Task: estimate the r2SCAN+U result for the cesium nickel fluoride Cs6Ni5F16 [Cmce].
Answer: mean Bader effective charge QB of Cs 0.93 e, mean Bader effective charge QB of Ni 1.45 e and mean Bader effective charge QB of F -0.80 e

Task: estimate the r2SCAN+U result for the rubidium indium neptunium bromide RbIn2NpBr6 [R3].
Answer: enthalpy of formation -1.47 eV per atom

Q: What does r²SCAN give for Ho2Si2O7 [P-1]?
A: The stiffness coefficient c45 is 11.8 GPa, the stiffness coefficient c46 is 8.1 GPa and the stiffness coefficient c56 is -5.0 GPa.

When TeO2 (P41212) is measured, the smallest direct gap is 3.79 eV (alpha-TeO2 (paratellurite), powder, diffuse reflectance spectroscopy) and the optical gap is 3.75 eV (α).
Q: What does GW (G0W0@r2SCAN) give for α-tellurium(IV) oxide [P41212]?
A: The theoretical Eg^dir is 4.66 eV, the QP weight at the VBM is 0.77, the quasiparticle residue at the bottom of the conduction band is 0.81, the theoretical energy gap including spin-orbit interaction is 4.50 eV and the theoretical lowest direct energy gap with spin–orbit effects is 4.57 eV.

Q: What does r²SCAN give for the strontium iridium platinum silicide Sr2Ir3PtSi4 [P-4m2]?
A: The real part of the dielectric constant at a wavelength of 633 nm is -8.7 and the ε2 at 633 nm is 11.

Q: What does r2SCAN+rVV10 give for the cesium cerium hafnium selenide Cs2Ce2HfSe6 [C2/m]?
A: The atomic volume is 35.0 Å3/atom.

Task: estimate the HSE06 result for Cs4U3Si4O17 [Cm].
Answer: theoretical Eg^dir 2.42 eV

Q: What does r²SCAN give for the cesium potassium technetium oxide Cs3K2TcO6 [C2/m]?
A: The me* (12° from c*) is 1.2 m₀, the me* at 12° from a is 1.7 m₀ and the conduction-band effective mass along b is 1.9 m₀.